Compound  Symmetry  Case  Theory  Remark  Result  experiment
Hf2ZrTiO8 (hafnium zirconium titanium oxide)  P-42m  neutral interstitial Hf (Hf_{i}), periodic cell with 24 atoms  HSE06  -  calculated largest spacing between adjacent energy levels near the Fermi level 3.112 eV; calculated electronic gap between occupied and empty levels 1.090 eV  -
HgZn2S3 (mercury zinc sulfide)  R3m  -  DD-RSH-CAM  -  calculated largest spacing between adjacent energy levels near the Fermi level 2.166 eV; calculated electronic gap between occupied and empty levels 2.166 eV  -
ordered Cd0.75Zn0.25Se  Pm  neutral Cd vacancy defect (VCd) (site 3 of 3), periodic cell with 32 atoms  HSE06  doubtful: the run may have ended in a false, metastable or unconverged electronic or spin state  calculated largest spacing between adjacent energy levels near the Fermi level 1.678 eV; calculated electronic gap between occupied and empty levels 0.000 eV  -
Bi2Pt2O7  Fd-3m  Cd substituting for Bi, 1 in 8  WC  -  calculated largest spacing between adjacent energy levels near the Fermi level 0.659 eV; calculated electronic gap between occupied and empty levels 0.000 eV  -
ordered Hg0.5Zn0.5Te  P1  neutral Te vacancy defect (VTe) (site 2 of 6), periodic cell with 24 atoms  PBE0-1/3  -  calculated largest spacing between adjacent energy levels near the Fermi level 2.337 eV; calculated electronic gap between occupied and empty levels 2.337 eV  -
Sr2ZrMnO6 (strontium zirconium manganese oxide)  Fm-3m  Sr-site K (KSr), 1/8 substitution  HSE06  not the ground state  calculated largest spacing between adjacent energy levels near the Fermi level 3.092 eV; calculated electronic gap between occupied and empty levels 0.000 eV; total magnetic moment per cell 12.97 μB; maximum local spin moment 2.854 μB  -
Na3InCl6  R-3  neutral Cl vacancy, 30-atom cell  r2SCAN  -  calculated largest spacing between adjacent energy levels near the Fermi level 2.340 eV; calculated electronic gap between occupied and empty levels 0.791 eV  -
Ba2ZrTiO6  Fm-3m  neutral Ti interstitial, 30-atom cell  r²SCANh  doubtful: the moment doesn't fit the electron count, so bands are partly filled on this k-mesh  calculated largest spacing between adjacent energy levels near the Fermi level 2.892 eV; calculated electronic gap between occupied and empty levels 0.000 eV; total magnetic moment per cell 1.25 μB; maximum local spin moment 0.638 μB  undoped Ba2ZrTiO6 (alloy, Pm-3m): band gap 3.3 eV (diffuse reflectance)
Mg2Cd3S5  R-3m  Al substituting for Cd (site 2 of 2), 1 in 9  HSE06  -  calculated largest spacing between adjacent energy levels near the Fermi level 2.001 eV; calculated electronic gap between occupied and empty levels 0.000 eV  -
RaCd2P2 (radium cadmium phosphide)  P-3m1  P-site Te (TeP), 1/12 substitution  LDA  -  calculated largest spacing between adjacent energy levels near the Fermi level 0.294 eV; calculated electronic gap between occupied and empty levels 0.000 eV  -
InGa2As3 (indium gallium arsenide)  Pmm2  -  rSCAN  -  calculated largest spacing between adjacent energy levels near the Fermi level 0.420 eV; calculated electronic gap between occupied and empty levels 0.420 eV  -
SrBeF4  P21/c  Ga substituting for Be, 1 in 8  HSE06  -  calculated largest spacing between adjacent energy levels near the Fermi level 5.157 eV; calculated electronic gap between occupied and empty levels 2.389 eV; total magnetic moment per cell 1 μB  -
ferroelectric LN  -  Nb-site K (KNb), K doping level: 12.5%  SOGGA11-X  doubtful  calculated largest spacing between adjacent energy levels near the Fermi level 2.699 eV  undoped LiNbO3 (ferroelectric, R3c): optical gap 3.78 eV (direct, optical absorption)
Mo2SnS6 (molybdenum tin sulfide)  P3m1  -  HISS  -  calculated largest spacing between adjacent energy levels near the Fermi level 0.651 eV; calculated electronic gap between occupied and empty levels 0.651 eV  -
Al3N2P  Cm  neutral P vacancy defect (VP) (site 1 of 2), periodic cell with 36 atoms  r²SCAN+D4  -  calculated largest spacing between adjacent energy levels near the Fermi level 0.464 eV; calculated electronic gap between occupied and empty levels 0.464 eV  -
Ag2Cu2TiS4 (silver copper titanium sulfide)  I-42m  Ti-site Al (AlTi), 1/4 substitution  r2SCAN  doubtful: the moment doesn't fit the electron count, so bands are partly filled on this k-mesh  calculated largest spacing between adjacent energy levels near the Fermi level 1.680 eV; calculated electronic gap between occupied and empty levels 0.000 eV  -
Mo2STe3  P3m1  -  HSE06  -  calculated largest spacing between adjacent energy levels near the Fermi level 0.620 eV; calculated electronic gap between occupied and empty levels 0.620 eV  -
Sr5Bi2O2  P4/mmm  Sc substituting for Sr (12-fold site), 1 in 20  HSE06  doubtful: the moment doesn't fit the electron count, so bands are partly filled on this k-mesh  calculated largest spacing between adjacent energy levels near the Fermi level 0.858 eV; calculated electronic gap between occupied and empty levels 0.000 eV; total magnetic moment per cell 0.750 μB; maximum local spin moment 0.346 μB  -
Mo2SSe2Te  P3m1  -  DD-RSH-CAM  -  calculated largest spacing between adjacent energy levels near the Fermi level 0.884 eV; calculated electronic gap between occupied and empty levels 0.884 eV  -
chalcopyrite cadmium silicon diarsenide  -  Cd-site Fe (FeCd), 1/8 substitution  HSE06  -  calculated largest spacing between adjacent energy levels near the Fermi level 1.389 eV; calculated electronic gap between occupied and empty levels 1.389 eV; total magnetic moment per cell 4 μB; maximum local spin moment 3.491 μB  undoped CdSiAs2 (chalcopyrite, I-42d): band gap 1.55 eV
ordered GaP0.75As0.25  Pm  P-site Si (SiP) (site 5 of 6), 1/12 substitution  HSE06  -  calculated largest spacing between adjacent energy levels near the Fermi level 1.784 eV; calculated electronic gap between occupied and empty levels 0.000 eV  GaP0.75As0.25 (alloy, F-43m): band gap 2.12 eV (300 K, indirect, single-crystal epitaxial film, optical measurement)
Ba-Zn-Bi compound Ba2ZnBi2  C2/c  Bi-site Sn (SnBi), 1/12 substitution  HSE06  -  calculated largest spacing between adjacent energy levels near the Fermi level 0.403 eV; calculated electronic gap between occupied and empty levels 0.000 eV  -
InSiTe3  P-31m  Te-site Pt (PtTe), 1/18 substitution  HSE06  -  calculated largest spacing between adjacent energy levels near the Fermi level 0.906 eV; calculated electronic gap between occupied and empty levels 0.906 eV  -
wurtzite-stannite Cu2HgSiS4  -  -  MS0  -  calculated largest spacing between adjacent energy levels near the Fermi level 0.718 eV; calculated electronic gap between occupied and empty levels 0.718 eV  -
In4Ga4S3Se5  P3m1  -  r²SCAN+D3(BJ)  -  calculated largest spacing between adjacent energy levels near the Fermi level 1.073 eV; calculated electronic gap between occupied and empty levels 1.073 eV  -
ScAgTe2 (scandium silver telluride)  R3m  -  HSE06  -  calculated largest spacing between adjacent energy levels near the Fermi level 1.008 eV; calculated electronic gap between occupied and empty levels 1.008 eV  -
Ba3Ti2PbO9 (barium titanium lead oxide)  P-3m1  O-site Cl (ClO) (next to 2 Ti), 1/18 substitution  HSE06  -  calculated largest spacing between adjacent energy levels near the Fermi level 2.350 eV; calculated electronic gap between occupied and empty levels 0.000 eV  -
Cd6S2Se3Te  P3m1  -  HSE06  -  calculated largest spacing between adjacent energy levels near the Fermi level 0.704 eV; calculated electronic gap between occupied and empty levels 0.704 eV  -
MgCdZn2S4 (magnesium cadmium zinc sulfide)  P3m1  Cd-site Ag (AgCd), 1/4 substitution  PBEsol  -  calculated largest spacing between adjacent energy levels near the Fermi level 1.430 eV; calculated electronic gap between occupied and empty levels 0.000 eV  -
In2Al5P3As4  R3m  As-site S (SAs) (site 3 of 4), 1/12 substitution  HSE06  -  calculated largest spacing between adjacent energy levels near the Fermi level 1.698 eV; calculated electronic gap between occupied and empty levels 0.000 eV  -
YHBrI  P63mc  Cl substituting for Br, 1 in 8  HSE06+D3(BJ)  -  calculated largest spacing between adjacent energy levels near the Fermi level 4.047 eV; calculated electronic gap between occupied and empty levels 4.047 eV  -
CdSnGe2O7  Imma  neutral Sn on the Cd site (SnCd), periodic cell with 44 atoms  HSE06  -  calculated largest spacing between adjacent energy levels near the Fermi level 1.490 eV; calculated electronic gap between occupied and empty levels 0.973 eV  -